PBEsol+D3(BJ) gives CuAgTlAlS4 (I-4) (remark: doubtful: it includes the strain energy of another functional's geometry) a formation energy of -0.53 eV/atom.
LDA predicts that the Ti2NbIn (110) surface (Fm-3m) (thickness t = 6.9 Å) has a work function of 4.16 eV.
LDA gives In2S3 (Pbam) a mean electron effective mass of 0.16 m_e.
HSE12 gives the point defect Cu(Ni) (next to 4 Fe, 5 Ni and 3 Pt) in Fe3Co2Pt3Ni4 (Pm) (1 out of 8) a density of states within about 0.4 eV of the Fermi level of 0.231 states/eV per atom, a spin polarisation near the Fermi level of -25.47 %, a net spin moment of the cell of 36.18 μB and a largest spin moment on one atom of 3.574 μB.
r2SCAN predicts that the neutral point defect Y(Hf) in YHfGe (P4/nmm) (24 atoms per supercell) has a density of states within about 0.4 eV of the Fermi level of 0.694 states/eV per atom.
v2-sregTM gives a (110) film of Hf2ZnIn (approximately 8 Å thick, with Ga on the outermost In sites) a work function of 3.90 eV.
optPBE-vdW gives the point defect Zn(Pd) (site 4 of 4) in Pd9GaSn2 (P4/mmm) (with 2.78% zinc) a density of states within about 0.4 eV of the Fermi level of 0.452 states/eV per atom.
r2SCAN predicts that the point defect Cd(Cu) in Ba2CuZn (P63/mmc) (1 out of 8) has a density of states within about 0.4 eV of the Fermi level of 0.862 states/eV per atom.
r2SCAN gives the point defect Co(Mn) (site 2 of 2) in CaMn2SnO6 (R3) (1 out of 8) a net spin moment of the cell of 30 μB and a largest spin moment on one atom of 4.093 μB.
mBEEF gives the (100) surface of Co3Ni (Pmmn) (4.0 Å film) a work function of 4.99 eV.
HSE06 gives the point defect La(Sr) (11-fold site) in Sr3Sn4Sb (I4/mcm) (1 out of 12) a density of states within about 0.4 eV of the Fermi level of 0.374 states/eV per atom.
r2SCAN predicts that the point defect Sn(Zn) in LaHg2Zn (Fm-3m) (1 out of 8) has a lattice constant a of 7.304 Å, a mean distance from the doped site to its 8 nearest neighbours of 3.248 Å and a change in volume per atom of 1.186 %.
r2SCAN gives La5YAg4 (P4/mmm) a computed band gap of 0.00 eV.
optB86b-vdW predicts that the (001) surface of PuSb (Fm-3m) (6.1 Å film) has a work function of 4.60 eV.
SevenNet-0 (machine-learned potential) gives PbVAsO6 (P312) (remark: without LO-TO splitting) a highest zone-center phonon frequency of 652 cm-1.
r2SCAN predicts that SrNbB4 (Cmmm) has a volume of 11.2 Å³/atom.
BEEF-vdW predicts that the neutral point defect V(N) in Zr3InCN (P-3m1) (36 atoms per supercell) has a density of states within about 0.4 eV of the Fermi level of 0.399 states/eV per atom.
HSE06 gives Si20C19Br (P3m1) (remark: doubtful) a largest spin moment on one atom of 0.094 μB.
Measurements on bulk ZnP2 (P41212) find a smallest direct gap of 2.46 eV (optical spectra). HISS predicts that the ZnP2 (100) surface (Pna21) (thickness t = 9.2 Å) has a computed smallest direct gap of 2.684 eV.
PBEsol predicts that a (001) film of TaRh (approximately 11 Å in thickness, {0001}-oriented in the parent hexagonal frame, cobalt in place of the outermost rhodium) has a density of states within about 0.2 eV of the Fermi level of 1.071 states/eV per atom.
SCAN+rVV10 predicts that Hf2Zr2S5Te3 (Pm) has a density of states within about 0.4 eV of the Fermi level of 0.150 states/eV per atom.
r2SCAN predicts that Hg substituting for Al (site 1 of 2) in D022 TaAl3 (I4/mmm) (1 in 27) has a density of states within about 0.4 eV of the Fermi level of 0.190 states/eV per atom.
PBEsol gives MnCu14Zn (Amm2) a density of states within about 0.4 eV of the Fermi level of 0.412 states/eV per atom, a spin polarisation near the Fermi level of -27.52 % and a largest spin moment on one atom of 3.477 μB.
r2SCAN gives Co8Ga (I4/mmm) a lowest optical phonon at the zone centre (negative if imaginary) of 156.5 cm⁻¹.